compound & space group & method & remark & enthalpy of formation [eV per atom] & expt. \\
\hline
SSc$_{6}$Se$_{5}$ & C2/m, #12 & r2SCAN meta-GGA & - & -1.9 & - \\
FeGa3 & P42/mnm & r2SCAN meta-GGA & doubtful: it includes the strain energy of another functional's geometry & -0.1 & formation enthalpy = -99.2 kJ/mol (powder, 298 K, direct synthesis calorimetry) \\